r²SCAN+rVV10 predicts that a nanosheet of 6H-CdI$_2$ (P$\bar{3}$m1, #164) (4 layers) has an ionization energy of 6.57 eV. DFT-r2SCAN predicts that the (001) surface of alpha-cristobalite SiO2 (P41212) (10.6 Å film) has an ionization energy of 8.36 eV. As measured, SiO2 (amorphous) has an ionisation energy of 9.4 eV. DFT-PBEsol gives wurtzite-derived MgGeN$_2$ (100) (5.5 Å film) an ionization energy of 4.98 eV. DFT-r2SCAN gives ordered Ge$_{0.5}$Si$_{0.5}$O$_2$ (010) (P2$_1$/c, #14) (8.7 Å film) an ionization energy of 8.85 eV. DFT (LDA) predicts that a nanosheet of ordered Bi$_2$Se$_{0.5}$Te$_{2.5}$ (P2/m, #10) (1 layer) has an ionization energy of 5.57 eV. DFT (LDA) predicts that neutral sulfur on the hafnium site in a sheet of HfS$_2$ (hafnium sulfide) (36-atom cell) (remark: doubtful) has an ionization energy of 6.45 eV. DFT-PBE gives the (010) surface of Na2MnCl4 (Pbam) (12.0 Å film) an ionization energy of 5.74 eV. optB88-vdW predicts that a nanosheet of ordered WS$_{1.5}$Te$_{0.5}$ (Pmn2$_1$, #31) (3 layers) (remark: doubtful) has an ionization energy of 5.97 eV. DFT-PBEsol gives a (100)-oriented slab of MgF$_2$ (magnesium fluoride) (about 9 Å thick, with Cl for the outermost F) an ionization energy of 7.33 eV. PBE+D3 predicts that Ga$_2$In$_2$P$_3$As (11$\bar{2}$0) (R3m, #160) (4.1 Å film) has an ionization energy of 5.56 eV. DFT-PBEsol predicts that Zn$_2$PI (11$\bar{2}$0) (P3m1, #156) (8.1 Å film) has an ionization energy of 5.40 eV. DFT-PBEsol gives the (110) surface of Y$_2$ScInN$_4$ (yttrium scandium indium nitride) (P4mm, #99) (7.1 Å film) an ionization energy of 3.55 eV. HSE06@PBE predicts that defect stannite Ga$_2$ZnS$_4$ (101) (9.3 Å film) has an ionization energy of 7.08 eV. DFT-PBEsol predicts that the (001) surface of rutile SnO2 (P42/mnm) (8.0 Å film) has an ionization energy of 6.47 eV. Experiment gives SnO2 (rutile, P42/mnm) an ionisation energy of 8.5 eV. DFT-r2SCAN predicts that a nanosheet of WSeTe (P6$_3$mc, #186) (3 layers) (remark: doubtful) has an ionization energy of 5.49 eV. PBE+D4 predicts that a nanosheet of BiSbTe$_3$ (P2/m, #10) (1 layer) has an ionization energy of 4.35 eV. LAK gives the (001) surface of TiO$_2$ (titanium oxide) (Pnma, #62) (9.1 Å film) an ionization energy of 6.93 eV. In the lab, TiO2 (P42/mnm) shows an ionisation energy of 7.36 eV (single crystal, (001) face, photoelectron spectroscopy). DFT-HSE06 predicts that a nanosheet of TiPBr (P3m1, #156) (2 layers) (remark: doubtful) has an ionization energy of 5.26 eV. DFT-PBE gives a (001)-oriented slab of BaLa$_2$HfO$_6$ (barium lanthanum hafnium oxide) (about 9 Å thick (on the ordered crystal's own axes), with Y for the outermost La) an ionization energy of 4.78 eV. DFT (LDA) predicts that a nanosheet of GeP (C2/m, #12) (1 layer) has an ionization energy of 5.65 eV. r²SCAN+rVV10 gives a nanosheet of WS$_2$ (tungsten sulfide) (P6$_3$/mmc, #194) (2 layers) an ionization energy of 5.54 eV. Experiment gives WS2 (R3m) an ionisation energy of 5.74 eV (film, 1 layer). DFT-PBE predicts that the (110) surface of YScN$_2$ (yttrium scandium nitride) (P4/mmm, #123) (9.4 Å film) has an ionization energy of 3.09 eV. DFT (LDA) predicts that the (100) surface of KLaTi$_2$O$_6$ (potassium lanthanum titanium oxide) (I$\bar{4}$2m, #121) (8.2 Å film) has an ionization energy of 6.50 eV. PBE+D3 predicts that a nanosheet of Bi$_4$O$_4$Cl$_3$Br (Amm2, #38) (1 layer) has an ionization energy of 7.37 eV.